Computed values

CoGe in Pm-3m was studied in HSE03, where its net spin moment equals 0.48 μB/atom.

NiS in Fm-3m (+3% uniaxial strain parallel to [111]) was studied in DFT (PBE), where its net spin moment equals 0.00 μB/atom.

CrNbS4 in Cmmm (alternating spin-up and spin-down (001) planes) was studied in r2SCAN meta-GGA, where its net spin moment equals 0.00 μB/atom.

FeNiO2 in C2/m was studied in PBE+U, where its net spin moment equals 0.00 μB/atom.

Within DFT (PBE), NbCo3 in Pm-3m (at the lattice parameters of NbRu3) is found to have a net spin moment of 0.45 μB/atom. Experimentally, unstrained NbCo3 (C15, Fd-3m) has a saturation moment per atom of 0.128 μB.

Within DFT (PBE), KTi2TaO6 in P4mm (at the lattice parameters of KSc2TaO6) is found to have a net spin moment of 0.15 μB/atom.

DyNbS4 in I-4m2 (under 3 GPa pressure) was studied in DFT (PBE), where its net spin moment equals 0.85 μB/atom.

Ge2CoZnS4 in P4/mmm was studied in optB86b-vdW (remark: doubtful), where its net spin moment equals 0.12 μB/atom.

Within rev-vdW-DF2, MoSn2S6 in C2/m is found to have a net spin moment of 0.08 μB/atom.

Within DFT-LDA, Cd2MnO4 in Fmmm is found to have a net spin moment of 0.00 μB/atom.

Fe2PtNi5 in P4/mmm was studied in DFT (PBE), where its net spin moment equals 1.19 μB/atom.

LaCrO3 in P6_3/mmc was studied in DFT-LDA, where its net spin moment equals 0.60 μB/atom.

Within r2SCAN meta-GGA, ZrVO4 in Pmc2_1 (moments aligned ferromagnetically) is found to have a net spin moment of 0.17 μB/atom.

W2CoAl5 in P4/mmm (+1% uniaxial strain parallel to [100]) was studied in LAK, where its net spin moment equals 0.25 μB/atom.

Within DFT (PBE), TaCoCu in Cmcm is found to have a net spin moment of 0.20 μB/atom.

Within DFT (PBE), Sr3FeWO7 in I4mm is found to have a net spin moment of 0.32 μB/atom.

Within r2SCAN meta-GGA, CuNi2O3 in C2/m is found to have a net spin moment of 0.06 μB/atom.

Within DFT (PBE), Co2Cu in P-3m1 (under biaxial strain of +2% in the (0001) plane) is found to have a net spin moment of 1.06 μB/atom.

CuZn2O3 in Cm was studied in DFT (PBEsol), where its net spin moment equals 0.06 μB/atom.

Within PBE+U, Zn4InCrO7 in P6_3/mmc is found to have a net spin moment of 0.23 μB/atom.

Within DFT (PBE), cubic double perovskite Sr2CrReO6 (remark: doubtful) is found to have a net spin moment of 0.10 μB/atom. In the lab, Sr2CrReO6 (Fm-3m) shows a saturation moment per atom of 0.129 μB (film, magnetometry).

Within DFT (PBEsol), CoCu in P2/m is found to have a net spin moment of 0.78 μB/atom.

Within DFT (PBE), MnNb2O6 in P42/mnm (on the lattice of MgNb2O6) is found to have a net spin moment of 0.56 μB/atom.

Within HSEsol, Ba2HgFeS4 in P4/mmm (under biaxial strain of +0.5% in the (110) plane) is found to have a net spin moment of 0.46 μB/atom.

Within vdW-DF-cx, Fe5Co2PdNi2 in P4/mmm (at 4 GPa) is found to have a net spin moment of 1.87 μB/atom.

rutile FeF2 in P4_2/mnm was studied in DFT (PBE) (remark: doubtful: it relaxed to a cell whose proportions differ from the given one's by over 8%), where its net spin moment equals 0.00 μB/atom. Measurements on FeF2 (amorphous) find a saturation moment per atom of 1.3 μB (film, approximate; saturated at high field, below 21 K, magnetization).

Within DFT-LDA, BaMn2SnO6 in P4/mmm (at 3 GPa) is found to have a net spin moment of 0.59 μB/atom.

Within r2SCAN meta-GGA, Fe3C in Pnma (-2.4% biaxial strain in the (001) plane) is found to have a net spin moment of 1.57 μB/atom. When unstrained Fe3C (cementite, Pnma) is measured, the saturation moment per atom is 1.2 μB (291 K, average per Fe atom at 18 C).

CrNiTe2 in P-3m1 was studied in DFT (PBEsol), where its net spin moment equals 0.66 μB/atom.

MgCoO2 in P3m1 was studied in DFT-LDA (remark: not the ground state), where its net spin moment equals 0.73 μB/atom.

Mn2Sb in P4/nmm (alternating spin-up and spin-down (100) planes) was studied in DFT (PBEsol), where its net spin moment equals 0.00 μB/atom. When Mn2Sb (P4/nmm) is measured, the saturation moment per atom is 0.627 μB (0 K, absolute saturation).

Within DFT (PBE), Fe4N in Pm-3m is found to have a net spin moment of 1.67 μB/atom. In the lab, it shows a saturation moment per atom of 1.8 μB (γ', 0 K).